PBE gives anti-Ruddlesden–Popper Ba4As2O a ΔEf of -1.5 eV per atom. r2SCAN+rVV10 gives Al1 Be2 C1 N1 [R3m] a ρ of 2.77 g/cm3, a signed distance to the hull of all other phases (positive above) of 147 meV/atom and a cohesive energy per atom of 5.51 eV per atom. PBE predicts that Co1 K1 S2 [R-3m] has a net magnetization of 0.0 μ_B/atom. r2SCAN+rVV10 gives Cl5 Mo1 Nb1 O3 [Cm] a volume of 23 A^3/atom. HSEsol gives Ag1 Hg1 Rb1 Te2 [Cccm] a ΔEf of -0.5 eV per atom. HSEsol gives β-tin telluride a calculated direct band gap of 0.07 eV, a ρ of 6.59 g/cm3 and a signed distance to the hull of all other phases (positive above) of -50 meV/atom. When SnTe (Fm-3m) is measured, the band gap is 0.3 eV (rock-salt, 0 K, direct) and the density is 6.45 g/cm³ (cubic). r2SCAN+U gives Al1 Co1 Fe1 O4 [Imma] a net magnetization of 0.3 μ_B/atom. When Al1 Co1 Fe1 O4 (spinel, Fd-3m) is measured, the saturation moment per atom is 0.133 μB (0 K). PBE gives Mg7 Nd1 [Fm-3m] a modulus of rigidity (G) of 10 GPa and a Young modulus of 28 GPa. PBE gives As1 La2 Te1 [R-3m] a net magnetization of 0.0 μ_B/atom. r2SCAN gives B6 Li1 Y2 [P2/m] a net magnetization of 0.0 μ_B/atom. r2SCAN predicts that Co1 Fe4 Rh3 [Im-3m] has a calculated energy band gap of 0.0 eV. r2SCAN+rVV10 predicts that RaCl2 (radium chloride) [Fm-3m] has a ΔEf of -3.0 eV per atom. HSE06 gives Ba1 Li2 O4 Ti1 [I-42m] a calculated energy band gap of 6.1 eV. r2SCAN gives Pa1 Rb1 S3 [Cmcm] a ρ of 4.76 g/cm3, a signed distance to the hull of all other phases (positive above) of 8 meV/atom and a cohesive energy per atom of 5.01 eV per atom. r2SCAN gives Ga4 Hf5 Pb1 [P4/m] a net magnetization of 0.0 μ_B/atom. r2SCAN predicts that Al3 B2 O20 P5 [C2] has a net magnetization of 0.0 μ_B/atom. r2SCAN+rVV10 predicts that Ag1 Cs1 O6 Ru2 [P-31m] has a ΔEf of -1.0 eV per atom. r2SCAN+U predicts that Fe1 I4 Li1 [P-42c] has a maximum local magnetic moment of 3.85 Bohr magnetons, a spontaneous magnetization of 0.00 T and an E(lowest non-FM order) − E(FM) of -8 meV per magnetic atom. r2SCAN predicts that Mn4 Y1 Zr1 [F-43m] has a ΔEf of -0.1 eV per atom. PBE predicts that Ba2CuO2Cl [R-3m] has a volume of 26 A^3/atom. Experimentally, it has a volume of 24.99 Å³/atom (diffraction). r2SCAN predicts that As1 Ba1 Mn2 O6 [Cm] has a volume of 13 A^3/atom. G0W0@r2SCAN gives cryolite-type sodium aluminum hexahydride a smallest direct bandgap in single-shot GW (G₀W₀) with spin–orbit effects of 5.75 eV and a calculated energy difference between the lowest direct and fundamental quasiparticle gaps (G₀W₀ including spin–orbit coupling) of 0.00 eV. r2SCAN gives B2 Ge1 Nb4 V1 [I4/mcm] a volume of 14 A^3/atom. PBE gives B1 La1 Pt2 [P6_222] a B0 of 129 GPa.